Simulation summary

formula  space group  case  method  volume [Å3/atom]  measured
LiHg5O3F5  R3m  -  SevenNet-0 (machine-learned potential)  16  -
hexagonal In2 N1 P1  #187  -  PBE+D3(BJ)  24  -
orthorhombic Cr3 Mo1 O8  #65  under 6 GPa pressure  PBE  10  -
cubic praseodymium(III) nitride  #225  -  PBEsol  15  volume 16.73 Å³/atom (diffraction)
orthorhombic Ag3 Li1 O2  #72  +1.5% biaxial strain parallel to (001)  PET-OMAD-S (machine-learned potential)  14  unstrained Ag3 Li1 O2 (Ibam): volume 14.10 Å³/atom (diffraction)
rhombohedral Bi1 C2 Nb1  #160  -  PBE+D3(BJ)  18  -
rhombohedral C2 Nb1 Zr1  #166  +0.75% uniaxial deformation along [0001]  PBE  12  -
Ba2YNbO6  Fm-3m  -  CHGNet 0.3.0 (machine-learned potential)  16  volume 14.99 Å³/atom (diffraction)
orthorhombic Ge2 Ni1 Pt1  #26  -  PBE  15  -
orthorhombic zirconium orthogermanate  #65  -  MACE-MPA-0 (machine-learned potential)  12  ZrGeO4 (I41/a): volume 10.41 Å³/atom (diffraction)
trigonal Ga2 Lu1 O6 Sc1  #164  -  PBE  12  -
trigonal Al5 B1 N8 Y2  #156  under 9 GPa pressure  PBE  11  -
hexagonal germanium(II) telluride  #194  -  optB88-vdW  29  GeTe (Fm-3m): volume 27.27 Å³/atom (diffraction)
1T-tantalum(IV) selenide  -  -1.5% biaxial strain parallel to (0001)  PBE+D3(BJ)  21  unstrained TaSe2 (P63/mmc): volume 21.75 Å³/atom (diffraction)
hexagonal Co6 Ta1 W1  #187  -  EAM (force field)  12  -
KNi2PBr  I4mm  at 2 GPa  PBE  20  -
monoclinic Al1 B1 In2 P4  #8  -  r²SCAN  20  -
monoclinic Pb6 S1 Se3 Te2  #6  -3% uniaxial deformation along [001]  GFN1-xTB (tight binding)  27  -
cubic Ba2 Bi1 O6 Sc1  #225  100% unlike-species pairs, P4/mmm ordering  r²SCAN  15  -
rhombohedral Cl1 H1 Li2  #166  +1% uniaxial deformation along [1-100]  MACE-MPA-0 (machine-learned potential)  13  -
rhombohedral Co3 Ni4 Pd8 Pt1  #160  under 8 GPa pressure  EAM (force field)  13  -
tetragonal Ge5 Si1  #119  under 1.5 GPa pressure  GFN1-xTB (tight binding)  23  -
α-Ga4GeO8  -  under 3 GPa pressure  PET-MAD-S 1.6 (machine-learned potential)  11  Ga4GeO8 (C2/m) at ambient pressure: volume 10.84 Å³/atom (diffraction)
orthorhombic Ge2 O6 Ti1 Zr1  #38  -  MACE-MPA-0 (machine-learned potential)  14  -